DFT results

[GGA-PBEsol] MnBi2S4, sheet: calculated band gap = 0.82 eV
[GGA-PBE] Bi2Te3, isolated sheet, isotropic in-plane strain of +1.5% (remark: without LO-TO splitting): highest phonon wavenumber at q = 0 (without LO–TO splitting) = 137 cm⁻¹
[GGA-PBE] InGa2BP4 [P3m1]: crystal density = 4.078 g/cm³, nearest-neighbor distance averaged over all atoms = 2.264 Å, a-axis lattice constant = 3.789 Å, lattice parameter c = 12.74 Å, mean first-shell distance ⟨R⟩ for the P site = 2.348 Å
[LDA (VWN)] HfNb2TiC4 [R3m]: mean density of states in a window of roughly ±0.2 eV centred on EF = 0.314 states/eV per atom
[LDA] Y2Sc2InN5 [R3m] (remark: doubtful: it includes the strain energy of another functional's geometry): E_form = -1.70 eV atom⁻¹
[GGA-PBEsol] CuPt-ordered In0.5Ga0.5Sb [R3m], ε_biax = -0.75% in the (0001) plane: E_strain = 1.162 meV atom⁻¹, average of the two in-plane principal stresses (tension taken as positive) = -0.749 GPa
[PET-OMat-S+D3(BJ) (machine-learned potential)] cubic CaF2, ε_biax = +1.2% in the (001) plane: average volume per atom = 13.9 A^3/atom; vs lab value: unstrained CaF2 (Fm-3m): volume 13.50 Å³/atom (100 K, diffraction)
[GGA-PBE] bcc Ni: average volume per atom = 11.0 A^3/atom; vs lab value: Ni (Fm-3m): volume 10.94 Å³/atom (diffraction)
[PET-OMat-S (machine-learned potential)] ordered Ge0.25Si0.75O2 [P2/m]: average volume per atom = 8.5 A^3/atom
[GGA-PBE] ZnGa2 [I4/mcm]: mean density of states in a window of roughly ±0.2 eV centred on EF = 0.338 states/eV per atom
[PBE+U] Eu2Mn2Zn3Sb [Cmcm]: magnetic moment = 0.89 μ_B/atom
[GLLB-SC] Zn4SSe2Te [P3m1]: CBM effective mass = 0.14 m0
[GGA-PBEsol] Cd2Ta3 [P4/mbm]: crystal density = 13.75 g/cm³, nearest-neighbor distance averaged over all atoms = 2.722 Å, a-axis lattice constant = 7.530 Å, lattice parameter c = 3.270 Å, mean first-shell distance ⟨R⟩ for the Cd site = 2.649 Å
[GGA-PBEsol] AgCuN [P63/mmc], started as P63/mmc: average volume per atom = 12.5 A^3/atom
[r²SCAN] K2LiCo3F12 [C2/m]: magnetic moment = 0.22 μ_B/atom
[PET-MAD-S 1.6+D3(BJ) (machine-learned potential)] InGa3Se3S [P3m1], +3% uniaxial deformation along [1-100]: average volume per atom = 25.1 A^3/atom